Ca3(PO4)2 (tricalcium orthophosphate) (space group P2_1/c), (20-1) surface plane by r2SCAN -> surface formation energy 0.62 J/m^2
Co2Ni7 (space group P-31m) by r2SCAN -> bulk modulus B 223 GPa
FeHfTe (space group F-43m) by HSE06 -> computed Eg (direct) 2.26 eV, computed electronic band gap Eg with SOC included 1.79 eV
Li2Ni2Ga3 (space group R-3m), (0001) surface plane, spin polarization neglected by r2SCAN -> surface formation energy 0.70 J/m^2
chalcopyrite zinc tin diphosphide (space group I-42d), face: (1 0 0) by r2SCAN+rVV10 -> surface energy of the most stable (100) termination 0.93 J/m^2
dimorphite (As4S3) (space group Pnma) by r2SCAN -> G 4 GPa, elastic modulus 9 GPa
Na2Zr7N10 (space group C2/m), temperature: 1600 by PET-MAD, by classical dynamics -> mean αL (300–1600 K) from uMLIP molecular dynamics 9.8 ×10⁻⁶ K⁻¹
Ca7Al4Ge6 (space group Amm2), (001) surface plane, another cut of the same face by r2SCAN -> surface formation energy 0.55 J/m^2
cubic stannous telluride by HSE06 with spin-orbit coupling -> offset of the lowest direct bandgap above the fundamental bandgap (HSE06 hybrid functional with spin–orbit interaction) 0.00 eV, HSE06 band gap reduction due to spin-orbit coupling 0.11 eV
KInGe4Se6S4 (space group C222_1) by r2SCAN+rVV10 -> E_f -0.53 eV per atom
Sr21Zn41Si3P40 (space group P1) by LAK -> mass per unit volume 4.35 g/cm³, decomposition energy (negative if stable) 14 meV per atom
LiRu16Zn2Al (space group C2/m), (001) surface, slab: large by r2SCAN -> adsorption energy E_ads of O at the r2SCAN level -0.89 eV
AgZnInO3 (space group R3m) by r2SCAN -> E_f -1.38 eV per atom
CdBe4Te5 (space group I-4m2) by r2SCAN+rVV10 -> G 32 GPa, elastic modulus 81 GPa
CrB2 (chromium diboride) (space group Pmmn) by r2SCAN -> highest magnetic moment on any atom 0.75 μ_B, magnetization 0.00 T, modulus of the electron spin polarization P(EF) 0.00 %, energy change from FM to the most stable non-FM ordering -11 meV per magnetic atom [measured: CrB2 (P6/mmm): ordered moment 0.5 μB (for Cr, in a cycloidal order, by neutron scattering, on a very thin sample)]
Ti2GeSi3 (space group C2), (13-1) surface plane by r2SCAN -> adsorption energy of intact N2 (r²SCAN) -0.70 eV
Ba4Nb6O19 (space group I23) by r2SCAN (remark: no self-trapped carrier was found) -> EST (electron) 0.00 eV
Ba2CuTeO6 (space group I4/mmm) by r2SCAN+U -> bulk modulus B 121 GPa
NdB6 (neodymium hexaboride) (space group Pm-3m) by r2SCAN -> volume per atom 10.1 Å³/atom [measured: volume 10.05 Å³/atom (diffraction)]
PbVO4 (space group I4_1/a) by r2SCAN+U -> G 41 GPa, elastic modulus 110 GPa
Hf2Be17 (space group R-3m) by r2SCAN -> volume per atom 9.2 Å³/atom
Li9Ti20N30 (space group C2/m) by r2SCAN -> volume per atom 9.4 Å³/atom
Fe2MoO6 (space group P4_2/mnm) by r2SCAN+U -> volume per atom 10.7 Å³/atom
NaTlCaLu4O8 (space group P2/c) by r2SCAN -> G 35 GPa, elastic modulus 91 GPa
CuBe2GaTe4 (space group I-4), (103) surface plane by r2SCAN -> surface formation energy 0.50 J/m^2
Na2HgSe2 (space group C2/m), (10-1) surface by r2SCAN+rVV10 -> surface formation energy 0.36 J/m^2
HgBe3Br6 (space group R-3) by r2SCAN+rVV10 -> E_f -0.96 eV per atom
IrCuGa2 (space group P4/mmm), (112) surface plane by r2SCAN -> E_vac − EF 4.91 eV
Ba24Rh(BO3)8P7 (space group P-3m1) by r2SCAN -> net magnetization 0.00 μB per atom
Ba2SrAs2S6 (space group Cc) by optB86b-vdW -> net magnetization 0.00 μB per atom
Ca2V3O8 (space group C2/m), (22-1) surface plane by r2SCAN -> surface formation energy 0.83 J/m^2
MnCoGe (space group Pnma), (112) surface plane by r2SCAN -> E_vac − EF 4.49 eV